Formula  Space group  Case  Theory  Remark  Result  expt.
TiMnO3  R3c  -2.4% biaxial strain in the (0001) plane  DFT (LDA)  -  largest spin moment on one atom 4.465 μB  unstrained TiMnO3 (R3c): ordered moment 3.9 μB (for Mn, at 2 K, by neutron diffraction)
Cu6SiO8  F-43m  -  hybrid DFT (HSE06)  -  largest spin moment on one atom 0.674 μB  -
trigonal CsScMnI₆  P312  +3% biaxial strain in (0001), no Poisson relaxation  DFT-PBEsol  -  largest spin moment on one atom 4.332 μB; magnetocrystalline anisotropy (positive for an easy axis) 0.011 meV/atom; magnetocrystalline anisotropy per volume (positive for an easy axis) 0.035 MJ/m³; orbital moment of the most magnetic element 0.029 μB; energy relative to the unstrained cell 7.063 meV/atom; mean in-plane stress, positive in tension 0.819 GPa  -
trigonal Sr₂MnZnO₂SeS  P3m1  -  Hartree-Fock  -  largest spin moment on one atom 4.702 μB  -
monoclinic C₁₀H₂₄N₂NiO₆  C2  1 GPa  r2SCAN+rVV10  -  largest spin moment on one atom 1.684 μB  -
monoclinic CrGaSe₃  P2₁/m  magnetic ordering: ferromagnetic  DFT (LDA)  -  largest spin moment on one atom 3.152 μB  -
FeCoC  P2/m  spins up-up-down-down  DFT (LDA)  -  largest spin moment on one atom 0.860 μB; energy relative to the parallel start 24.55 meV per Fe atom  -
HoSCl  Pmmn  at 2 GPa  HSE06+D3(BJ)  -  largest spin moment on one atom 3.949 μB  -
tetragonal RbMnSb  P4/nmm  -  BEEF-vdW  -  largest spin moment on one atom 4.016 μB  ordered moment 4.22 μB (powder, for Mn, 9.9 K, neutron diffraction)
MnCo2Al  Fm-3m  -  PBEsol+SOC  -  largest spin moment on one atom 2.633 μB; largest orbital moment on one atom, in size 0.015 μB  -
orthorhombic Ca₂MnGeSi₂  Fddd  -  DFT-PBE  -  largest spin moment on one atom 3.250 μB  -
monoclinic MnPdSeS₃  Cm  +1.6% strain applied along the [010] axis  M06-SX  -  largest spin moment on one atom 3.772 μB  -
triclinic K₂H₄CoTe₂O₁₀  P1̄  -  DFT-PBEsol  doubtful  largest spin moment on one atom 0.768 μB; median energy of the optical transitions 1.260 eV  -
trigonal K₂ZnCoH₆  P3̄m1  -  N12-SX  -  largest spin moment on one atom 0.789 μB  -
monoclinic FeOBr  P2/c  -  DFT (LDA)  -  largest spin moment on one atom 3.160 μB  -
tetragonal CuMoO₄  P4/nbm  -  hybrid DFT (HSE06)  -  largest spin moment on one atom 0.648 μB  -
tetragonal Ce₂Se₂BrCl  P4̄m2  +2% strain applied along the [001] axis  DFT (LDA)  -  largest spin moment on one atom 0.898 μB  -
tetragonal Rb₂CoF₄  I4/mmm  antiferromagnetic order between adjacent (110) planes  hybrid DFT (HSE06)  -  largest spin moment on one atom 2.756 μB  -
trigonal K₂BaMnV₂O₈  P3̄m1  (112̄0) in-plane biaxial strain of -2%  EV93  -  largest spin moment on one atom 4.397 μB  -
rhombohedral NiGeO₃  R32  -  DFT (LDA)  -  largest spin moment on one atom 1.518 μB  -
hexagonal CsTiI₃  P6₃/mmc  +2% biaxial strain in (101̄0), no Poisson relaxation  hybrid DFT (HSE06)  -  largest spin moment on one atom 1.547 μB  -
triclinic C₆H₆Cl₆FeO₉Ru₂  P1̄  1.5 GPa  hybrid DFT (HSE06)  -  largest spin moment on one atom 3.541 μB  -
NiWO4  P2/c  -  WC  -  largest spin moment on one atom 1.530 μB  ordered moment 2.25 μB (single crystal, for Ni, single-crystal neutron diffraction)
wolframite-type NiMoO₄  -  magnetic ordering: UUD  TASK  -  largest spin moment on one atom 1.624 μB  NiMoO4 (C2/m): ordered moment 1.62 μB (for Ni, 1.5 K, neutron powder diffraction)